Calculated properties

crystal & space group & system & functional & remark & result & observed \\
\hline
xenotime-type ScPO$_{4}$ & - & - & r2SCAN meta-GGA & - & Frohlich mass (hole) 3.1 m_e; Frohlich mass (electron) 6.4 m_e & - \\
bismuth indium sulfide Bi$_{3}$In$_{3}$S$_{8}$ & R$\bar{3}$m, rhombohedral & p-type transport & r2SCAN + spin-orbit coupling & The undoped crystal's own electrons and holes change the coefficient by 10 μV/K or more up to 10²¹ per cm³ at 300 K, up to 10²¹ at 600 K and up to 10²¹ at 900 K, and the second set's often at heavier doping and lower temperature too. Those values, of which some even have their sign reversed, hang on the overlap, and on giving electrons and holes the same relaxation time. r2SCAN can close a real gap. HSE06 gives these bands no gap & Seebeck coefficient at 300 K (doping 1e+18 per cm³) -3 μV/K; Seebeck coefficient at 300 K (doping 1e+19 per cm³) -3 μV/K; Seebeck coefficient at 300 K (doping 1e+20 per cm³) -3 μV/K; Seebeck coefficient at 300 K (doping 1e+21 per cm³) -4 μV/K & - \\
YAgOSe & P4/nmm, tetragonal & - & r2SCAN meta-GGA & without LO-TO splitting & highest zone-center phonon 504 cm-1 & - \\
double perovskite Sr$_{2}$CaMoO$_{6}$ & - & - & r2SCAN meta-GGA & - & strongest infrared line 551 cm-1; strongest infrared line's intensity 1510 km/mol; total infrared intensity 11453 km/mol; highest polar longitudinal frequency 732 cm-1 & - \\
potassium thulium sulfide KTmS$_{2}$ & R$\bar{3}$m, rhombohedral & n-type conduction & HSE06 hybrid DFT & - & Seebeck coefficient at 600 K (doping 1e+18 per cm³) -624 μV/K; Seebeck coefficient at 600 K (doping 1e+19 per cm³) -426 μV/K; Seebeck coefficient at 600 K (doping 1e+20 per cm³) -234 μV/K; Seebeck coefficient at 600 K (doping 1e+21 per cm³) -82 μV/K & - \\
BeSO$_{4}$ & I$\bar{4}$, tetragonal & - & r2SCAN meta-GGA & - & rms displacement along one axis at 0 K (Be) 0.061 Å; rms displacement along one axis at 0 K (S) 0.041 Å; rms displacement along one axis at 0 K (O) 0.059 Å & - \\
zinc gallium aluminum selenide ZnGaAlSe$_{4}$ & I$\bar{4}$, tetragonal & - & r2SCAN meta-GGA & signs depend on the cell's orientation & piezoelectric strain coefficient (d14) 2.2 pC/N; piezoelectric strain coefficient (d15) 0.3 pC/N; piezoelectric strain coefficient (d31) -0.2 pC/N; piezoelectric strain coefficient (d36) 1.8 pC/N & - \\
RbF·H2O & Pnma & - & r2SCAN meta-GGA & - & mean on site force constant (Rb) 39 N/m; mean on site force constant (O) 506 N/m; mean on site force constant (H) 249 N/m; mean on site force constant (F) 57 N/m & - \\
Ba(BrO$_{3}$)$_{2}$·H$_{2}$O & C2/c, monoclinic & p-type transport & r2SCAN + spin-orbit coupling & The holes are so heavy that they may hop rather than move in bands, which the calculation assumes & Seebeck coefficient at 300 K (doping 1e+18 per cm³) 759 μV/K; Seebeck coefficient at 300 K (doping 1e+19 per cm³) 561 μV/K; Seebeck coefficient at 300 K (doping 1e+20 per cm³) 362 μV/K; Seebeck coefficient at 300 K (doping 1e+21 per cm³) 163 μV/K & - \\
cesium sodium sulfide CsNaS & P4/nmm, tetragonal & - & r2SCAN+rVV10 & - & formation energy -1.32 eV/atom & - \\
InAl3Sb4 & P-43m & - & r2SCAN+rVV10 & - & vibrational free energy (50 K) 32 meV/atom; vibrational free energy (100 K) 27 meV/atom; vibrational free energy (200 K) 6 meV/atom; vibrational free energy (298 K) -25 meV/atom; vibrational free energy (600 K) -163 meV/atom; vibrational free energy (1000 K) -406 meV/atom & - \\
Ti$_{3}$CSe & Cmcm, orthorhombic & - & r2SCAN meta-GGA & - & plasma energy (a) 2.6 eV; plasma energy (b) 2.0 eV; plasma energy (c) 2.7 eV & - \\
Ti$_{5}$Ge$_{3}$O & P6$_{3}$/mcm, hexagonal & - & r2SCAN meta-GGA & - & highest phonon frequency 514 cm-1; mean phonon frequency 239 cm-1; Debye temperature of the mean phonon frequency 459 K; widest phonon gap 0 cm-1; zero point energy 44.5 meV/atom; isochoric specific heat at 298 K 0.421 J/(g K) & - \\
AsO$_{2}$ & Pnma, orthorhombic & - & r2SCAN+rVV10 & - & volume 13.4 Å³/atom & volume = 13.63 Å³/atom (diffraction) \\
antiperovskite Co$_{3}$CuN & - & - & DFT (PBEsol) & - & plasma energy (carriers by spin, majority) 3.0 eV; states at Fermi level (carriers by spin, majority) 0.20 per eV per atom; electron phonon coupling lambda (carriers by spin, majority) 0.71; transport electron phonon coupling (carriers by spin, majority) 0.65; plasma energy (carriers by spin, minority) 2.0 eV; states at Fermi level (carriers by spin, minority) 2.04 per eV per atom & - \\
lithium manganese fluoride LiMnF$_{4}$ & P2$_{1}$/c, monoclinic & at 300 K & r2SCAN+U & - & lattice thermal conductivity 2.9 W/(m K); isotopically pure lattice thermal conductivity 2.9 W/(m K); lattice thermal conductivity in 100 nm grains 2.6 W/(m K); lattice thermal diffusivity 0.92 mm²/s; isochoric heat capacity 3.13 MJ/(m³ K); heat capacity weighted anharmonic linewidth percent of frequency 6.9 & - \\